With DFT-PBEsol, we obtain for InSbTe3 in P21/m a volume of 32.9 Å^3/atom.
Calculations on SnZrO4 in I-4m2 with DFT-PBEsol yield a volume of 14.1 Å^3/atom.
With PET-MAD-S 1.6 (machine-learned potential), we obtain for BiK2CsF6 in R3 (at 3 GPa) a volume of 19.3 Å^3/atom.
With MS0, we obtain for Li4Cs2Br3Cl3 in I222 a volume of 27.5 Å^3/atom.
Calculations on GaInSbAs in Pm with SevenNet-l3i5 (machine-learned potential) yield a volume of 29.8 Å^3/atom.
With DFT-PBEsol, we obtain for GaNbO4 (gallium niobate) in I-4 a volume of 25.0 Å^3/atom. Experimentally, GaNbO4 (C2) has a volume of 12.59 Å³/atom (diffraction).
Calculations on CuPtW in I4mm with vdW-DF3-opt1 yield a volume of 14.0 Å^3/atom.
With DFT (LDA), we obtain for ZnZrMg in P4/nmm (+2.4% biaxial strain in the (001) plane) a volume of 18.9 Å^3/atom.
Calculations on AgSiP in R3m with SOGGA yield a volume of 19.8 Å^3/atom.
With DFT-r2SCAN, we obtain for In4SrBaO8 in Pm a volume of 15.3 Å^3/atom.
With r2SCAN+D3(BJ)+SOC, we obtain for BiBa4AsO8 in Cmmm (+1.5% uniaxial strain along [100]) a volume of 16.7 Å^3/atom.
With DFT-r2SCAN, we obtain for W5MoN6 in P-62m a volume of 10.2 Å^3/atom.
With PET-OMAD-S (machine-learned potential), we obtain for HfSi2GeO8 in Cmm2 (at 1.5 GPa) a volume of 9.3 Å^3/atom.
With DFT-PBEsol, we obtain for Cu4RhMo in F-43m a volume of 12.2 Å^3/atom.
With vdW-DF, we obtain for Mg2SrAsSb in P3m1 a volume of 29.2 Å^3/atom.
With DFT (LDA), we obtain for AsF3 (arsenic trifluoride) in Ama2 a volume of 14.2 Å^3/atom.
With DFT-PBEsol, we obtain for GaIn2P2As in I-4m2 (-1.5% biaxial strain in the (001) plane) a volume of 24.0 Å^3/atom.
Calculations on AcAgOSe in P4/nmm (+0.5% biaxial strain in the (110) plane) with DFT-r2SCAN yield a volume of 21.5 Å^3/atom.
With SevenNet-0+D3(BJ) (machine-learned potential), we obtain for PdHfGe in F-43m a volume of 18.6 Å^3/atom.
With DFT-PBEsol, we obtain for Mg2Pt3As in R-3m a volume of 16.6 Å^3/atom.
With r2SCAN+SOC, we obtain for PdAuZrMg in F-43m a volume of 18.0 Å^3/atom.
With r2SCAN+D3(BJ), we obtain for Y5InN6 in P2/m (+0.8% biaxial strain in the (010) plane) a volume of 14.4 Å^3/atom.
With r2SCAN-L, we obtain for WP (tungsten phosphide) in P63/mmc (started as NiAs type) a volume of 14.6 Å^3/atom. Measurements on WP (Pnma) find a volume of 14.39 Å³/atom (diffraction).
Calculations on inverse Heusler CoMn2Si with DFT-PBEsol yield a volume of 10.7 Å^3/atom.
With PET-OMAD-S (machine-learned potential), we obtain for NaAgAl2S2Te2 in C2 a volume of 25.6 Å^3/atom.
With DFT-r2SCAN, we obtain for Rh5Mg in R32 (-1.2% biaxial strain in the (0001) plane) a volume of 13.8 Å^3/atom.
Calculations on AlScCu2S3Se in P1 with PBEsol0+SOC yield a volume of 20.0 Å^3/atom.
With DFT-r2SCAN, we obtain for Al4PdSi in P4/mmm a volume of 17.4 Å^3/atom.
Calculations on AlAg2AsS4 in P1 (+2.4% biaxial strain in the (001) plane) with PET-MAD-S 1.6 (machine-learned potential) yield a volume of 22.5 Å^3/atom.
With DFT-r2SCAN, we obtain for BNbO4 in I-4 a volume of 18.3 Å^3/atom. In the lab, BNbO4 (I41/amd) shows a volume of 8.81 Å³/atom (diffraction).
Calculations on CdLiP in R-3m with DFT-r2SCAN yield a volume of 19.1 Å^3/atom.
With DFT (LDA), we obtain for Ge4SSeTe2 in Pm a volume of 23.6 Å^3/atom.